crystal; symmetry; case; method; result; experimental value
PbB2GeO6; R-3; -; PBEsol; "theoretical widest gap near the Fermi level 3.613 eV; theoretical gap between filled and empty levels 3.613 eV"; -
HInO2; Pmn2_1; -; r2SCAN; "theoretical widest gap near the Fermi level 2.546 eV; theoretical gap between filled and empty levels 2.546 eV"; optical gap = 3.7 eV (at an unstated temperature, by diffuse reflectance, on a powder)
w-boron nitride; -; Zn dopant on a B site, 1 in 18; PBE+D3(BJ)+U; "theoretical widest gap near the Fermi level 4.900 eV; theoretical gap between filled and empty levels 0.000 eV"; undoped BN (hexagonal, P63/mmc): band gap = 6.4 eV (approximate)
rhombohedral KNbO3; R3m; -; HSE06@PBE; "theoretical widest gap near the Fermi level 4.267 eV; theoretical gap between filled and empty levels 4.267 eV"; -
monoclinic hafnium dioxide; P2_1/c; F dopant on an O site (F_O) (4-fold site), 12.5% F doping; HSE06@PBE; "theoretical widest gap near the Fermi level 4.543 eV; theoretical gap between filled and empty levels 0.880 eV; net spin moment of the cell 1 μB; largest spin moment on one atom 0.183 μB"; undoped HfO2 (monoclinic, P21/c): band gap = 5.7 eV
8H-carborundum; -; Ga dopant on a Si site (Ga_Si) (site 3 of 4), 3.12% Ga doping; WC; "theoretical widest gap near the Fermi level 1.437 eV; theoretical gap between filled and empty levels 0.000 eV"; undoped SiC (8-layer polytype, P63mc): band gap = 2.8 eV (optical)
indium gallium zinc oxide (InGaZnO4); R3m; neutral F interstitial (F_i), 28 atoms/cell; PBEsol; "theoretical widest gap near the Fermi level 1.420 eV; theoretical gap between filled and empty levels 0.000 eV"; undoped InGaZnO4 (R-3m): band gap = 3.5 eV (single crystal)
Ge2Si5; Cm; -; SCAN; "theoretical widest gap near the Fermi level 0.788 eV; theoretical gap between filled and empty levels 0.788 eV"; -
HfSn4S7Se3; P1; Te substituting for Se (site 1 of 3), 1 in 6; PBE0@PBE; "theoretical widest gap near the Fermi level 1.577 eV; theoretical gap between filled and empty levels 1.577 eV"; -
MgZn4O5; Cm; neutral O interstitial, 30-atom cell; HSE06@PBE; "theoretical widest gap near the Fermi level 2.818 eV; theoretical gap between filled and empty levels 2.818 eV"; Zn0.8Mg0.2O (alloy, wurtzite, P63mc): optical gap = 3.75 eV (film, 300 K, nominal composition, Mg fraction 0.1725 by EDX, Tauc plot of absorption)
ordered MgAl0.5In0.5PO5; P2_1; neutral Li interstitial (Li_i), 32 atoms/cell; revPBE+D3(BJ); "theoretical widest gap near the Fermi level 3.216 eV; theoretical gap between filled and empty levels 0.000 eV"; -
GaBP2; P-4m2; -; PBE; "theoretical widest gap near the Fermi level 0.372 eV; theoretical gap between filled and empty levels 0.372 eV"; -
wurtzite aluminium arsenide; -; neutral As vacancy defect (Vac_As), 36 atoms/cell; HSE06; "theoretical widest gap near the Fermi level 1.100 eV; theoretical gap between filled and empty levels 0.000 eV; net spin moment of the cell 1 μB; largest spin moment on one atom 0.131 μB"; undoped AlAs (zincblende, F-43m): band gap = 2.15 eV (300 K, indirect)
InAlO3; R32; -; PBE0@PBE; "theoretical widest gap near the Fermi level 4.896 eV; theoretical gap between filled and empty levels 4.896 eV"; -
ordered Sc0.25In0.5Ga0.25N; P3m1; neutral In-on-Ga antisite (In_Ga), 32 atoms/cell; HSE06; "theoretical widest gap near the Fermi level 1.743 eV; theoretical gap between filled and empty levels 1.743 eV"; -
ordered SrSe0.75S0.25; Pm-3m; neutral S self-interstitial (S_i), 32 atoms/cell; PBEsol; "theoretical widest gap near the Fermi level 2.127 eV; theoretical gap between filled and empty levels 2.127 eV"; -